Calculated properties

PBEsol predicts that YB2C2 (space group P4/mbm, #127) (compare: mixture) has a volume in PBEsol of 9.95 Å³ per atom and a formation energy in PBEsol of -0.495 eV per atom.
PBEsol+DMFT at 600 K with a fixed double counting, paramagnetic gives Cu3Ca2O5 (space group Cmmm, #65) (double counting: fixed, kelvin: 600) a mass enhancement by DMFT of 3.5, an electronic heat capacity coefficient γ by DMFT, per formula unit of 29.3 mJ/(mol K²), a paramagnet's largest lasting local moment along one axis by DMFT of 0.5 μB and a largest instantaneous local moment along one axis by DMFT of 0.85 μB.
RPBE against the same mixture gives Li6KAsSe2 (space group R-3m, #166) (compare: mixture) an energy in RPBE above the mixture of its competing phases of 34 meV per atom.
r²SCAN predicts that CsLaTa2O7 (space group P4/mmm) has a formation energy of -3.22 eV per atom.
HSE06 predicts that LaCuS2 (space group P21/c) has a calculated band gap of 2.29 eV.
r2SCAN+U+rVV10 predicts that MoCl2 (space group C2/m) has a density of 3.61 g/cm³ and an energy above competing phases of 153 meV/atom. Experiment gives MoCl2 (Cmce) a density of 3.714 g/cm³ (given as specific gravity).
r²SCAN predicts that Rb5IO6 (space group Cm) has a density of 4.59 g/cm³, an energy above competing phases of -81 meV/atom and a cohesive energy of 3.13 eV/atom.
an optimally tuned hybrid with spin-orbit coupling predicts that defect chalcopyrite Ga2ZnSe4 has a calculated band gap of 2.90 eV. As measured, it has a band gap of 2.2 eV (defect chalcopyrite, 298 K, approximate).
r2SCAN+U predicts that PdMnF6 (space group P312, #149) has a formation energy of -2.09 eV per atom.
r²SCAN predicts that BiCuF6 (space group C2/m) has a magnetic moment of 0.00 μB per atom.
r2SCANh gives Be2GeSiN4 (space group Pm) a calculated band gap of 5.83 eV.
PBE gives PbI2 (space group C2/m, #12) a density of 5.14 g/cm³, an energy above competing phases of 76 meV/atom and a cohesive energy of 2.45 eV/atom. As measured, PbI2 (P-3m1) has a cohesive energy of 2.02 eV per atom (heats of formation). As measured, PbI2 (hexagonal, layered, P-3m1) has a density of 6.2 g/cm³.
PBEsol against the same mixture predicts that Ca2NF (space group I41/amd) (compare: mixture) has an energy in PBEsol above the mixture of its competing phases of -67 meV per atom.
r2SCAN+U predicts that MoAl2F9 (space group P-3m1, #164) has a formation energy of -3.49 eV per atom.
r2SCAN+rVV10 predicts that FeCsSe2 (space group C2/m, #12) has a volume of 30.9 Å³ per atom.
r²SCAN predicts that Ni6Mg3SiB2 (space group R-3m, #166) has a formation energy of -0.42 eV per atom.
HSE06 predicts that TlCu3O2 (space group P-3m1) has a calculated band gap of 1.20 eV.
BEEF-vdW predicts that Be9B40 (space group P1) (compare: elements) has a formation energy in BEEF-vdW of -0.047 eV per atom and a spread of the formation energy over BEEF-vdW's ensemble of 0.036 eV per atom.
r2SCAN+U gives Ba3VO6B (space group P-1, #2) a calculated least direct gap of 1.32 eV.
r2SCAN with independent particles and HSE06's gap, where absorption reaches 1 per μm gives ordered Ca2CdAs0.5P1.5 (space group Cm, #8) (gap: HSE06, wavelength: 589, thickness: 500) a photon energy at which absorption reaches 1 per μm of 2.13 eV.
r²SCAN gives A-site-ordered perovskite Fe4Cu3YO12 a volume of 9.7 Å³ per atom. Experiment gives it a volume of 9.76 Å³/atom (300 K, diffraction).
r²SCAN predicts that CaAgO2 (space group C2/m, #12) has a formation energy of -1.66 eV per atom.
PBE predicts that AlCoHgO4 (space group Imma, #74) has a magnetic moment of 0.00 μB per atom.
r²SCAN gives Al2RhMn (space group I4/mmm, #139) a density of 6.44 g/cm³, an energy above competing phases of 53 meV/atom, a cohesive energy of 4.66 eV/atom and a states at Fermi level of 0.39 per eV per atom.